First-principles data

| formula | space group | case | method | remark | result | observed |
|---|---|---|---|---|---|---|
| Ti2MoTe6 | P-6m2, #187 | - | r²SCAN+rVV10 | - | mean atomic volume 28 Å³ per atom | - |
| LiBi2NbO6 | R3, #146 | R3 ordered phase, 67% dissimilar pairs | DFT (LDA) | doubtful: it includes the strain energy of another functional's geometry | relative energy taking the R3 atomic ordering with 71% unlike-species pairs as zero 59.55 meV per atom | - |
| Np2Te5 | P42/nmc, #137 | - | mBEEF | - | calculated band gap 0.0 eV | - |
| TiSe | Pnma, #62 | -2.4% isotropic strain within the (001) plane | SevenNet-0 (machine-learned potential) | - | mean atomic volume 17 Å³ per atom | unstrained TiSe (Pnma): volume = 17.56 Å³/atom (diffraction) |
| Pd4CuIn | F-43m, #216 | - | DFT-r2SCAN | - | mean atomic volume 16 Å³ per atom | - |
| MnZnB | Cmmm, #65 | - | MACE-MPA-0 (machine-learned potential) | - | formation energy per atom -0.2 eV per atom | - |
| V3C | Pnma | - | DFT-PBEsol | - | minimum optical phonon frequency ω_min at the Γ point (imaginary modes negative) 145.2 1/cm | - |
| Fe5PtPdNi | Amm2, #38 | - | GAM | - | DOS near EF (about ±0.4 eV) 0.865 states/eV per atom; spin polarisation near the Fermi level -68.57 %; max. atomic spin moment ms 2.922 μB | - |
| W2Se | C2/m, #12 | - | DFT-r2SCAN | - | DOS near EF (about ±0.4 eV) 0.528 states/eV per atom | - |
| La2RhPdB2N2 | C222, #21 | - | DFT-r2SCAN | - | volumetric mass density 7.829 g/cm3; ⟨dNN⟩ 1.905 Å; lattice parameter a 5.475 Å; cell parameter along the b axis 16.42 Å; lattice parameter c 7.597 Å | - |
| ordered Ba2Sn0.75Ge0.25P2 | P1, #1 | -2.4% isotropic strain within the (001) plane | DFT-PBEsol | - | electron band mass 0.44 m_e | - |
| Sc5Co4In | P4/mmm, #123 | - | DFT-HSE06 | doubtful | mean atomic volume 18 Å³ per atom | - |
| In2Sc3GaN6 | Pm, #6 | - | LMBJ | - | harmonic mean of the directional hole effective masses 0.559 m_e | - |
| PbSn2Te3 | P-3m1 | - | DFT-r2SCAN | without LO-TO splitting | highest phonon wavenumber at q = 0 (without LO–TO splitting) 131 1/cm | - |
| CdS | R3m, #160 | uniaxial strain ε = +3% along [1-100] | DFT-HSE06 | - | calculated min. direct gap 2.119 eV; strain energy Es 3.429 meV per atom; uniaxial normal stress (compression negative) 1.637 GPa | unstrained CdS (P63mc): band gap = 2.42 eV |
| Ga2AlN2P | Imm2 | - | rMS-RPBEl | doubtful: it includes the strain energy of another functional's geometry | formation energy per atom -0.3 eV per atom | - |
| Nb2WMo4 | Fmm2, #42 | under 2 GPa pressure | DFT-PBEsol | - | mean atomic volume 16 Å³ per atom | - |
| RhSn2 | Pnma | - | optB86b-vdW | - | calculated band gap 0.0 eV | RhSn2 (C16, I4/mcm): band gap = 0 eV (a metal, no gap) |
| ordered Cd0.6Hg0.4S0.8Se0.2 | I-4m2, #119 | - | Stillinger-Weber (force field) | - | bulk modulus B 60 GPa | - |
| TiS2 | P63/mmc, #194 | - | vdW-DF2 | - | G_VRH 15.99 GPa; Young's modulus E in the Hill approximation 42.07 GPa; energy difference ΔE with respect to the octahedral 1T phase 160.6 meV per atom; νH 0.316 | - |
| C29H23OP | Cc, #9 | under 2 GPa pressure | rVV10 | - | lattice parameter a 15.28 Å; cell parameter along the b axis 9.145 Å; lattice parameter c 14.64 Å; volumetric mass density 1.427 g/cm3; ⟨dNN⟩ 1.148 Å; smallest first-neighbour distance of oxygen 1.513 Å | C29H23OP (Cc): a = 15.88, b = 9.954, c = 15.133 Å (single crystal, 273 K, single-crystal X-ray diffraction, on the paper's own axes) |
| FePt4AgGa2 | P4/mmm, #123 | - | PBEsol+SOC | not the ground state | net magnetization 0.4 μB/atom | - |
| ordered Mg0.5Zn0.5Co2S4 | F-43m, #216 | -3% isotropic strain within the (111) plane | CHGNet 0.3.0 (machine-learned potential) | - | strain energy Es 10.05 meV per atom; mean biaxial stress (tension positive) -3.179 GPa | - |
| NbTiW4CN5 | Pm, #6 | - | DFT-PBEsol | - | DOS near EF (about ±0.4 eV) 0.307 states/eV per atom | - |
| CsSbTe2 | R3m, #160 | - | PBE0 | - | calculated min. direct gap 2.313 eV | - |
| LiNCO | R-3 | - | vdW-DF3-opt2 | - | calculated band gap 4.9 eV | - |
| In3S4 | Fd-3m, #227 | - | OFR2 | - | DOS near EF (about ±0.4 eV) 0.333 states/eV per atom | - |
| Sc2GeS4 | Fd-3m, #227 | using the Sc2GeSe4 cell parameters | SevenNet-0 (machine-learned potential) | - | bulk modulus B 32 GPa | - |
| alpha-quartz SiO2 | P3221, #154 | - | DFT-r2SCAN | - | calculated min. direct gap 6.887 eV | SiO2 (P42/mnm): optical gap = 8.75 eV (single crystal, 290 K, optical absorption threshold) |
| BaSnHf2O6 | Pmm2, #25 | - | DFT-PBEsol | - | calculated min. direct gap 3.182 eV | - |
| ZrMo2O8 | C2/m, #12 | uniaxial strain ε = -1.6% along [001] | vdW-DF-cx | - | calculated band gap 2.8 eV | - |
| Fe3Ni7 | C2/m | +3% biaxial strain in the (001) plane | DFT-PBEsol | doubtful: the average over energy may be far from the value at the Fermi level itself, and can even change the other way | DOS near EF (about ±0.2 eV) 0.877 states/eV per atom | - |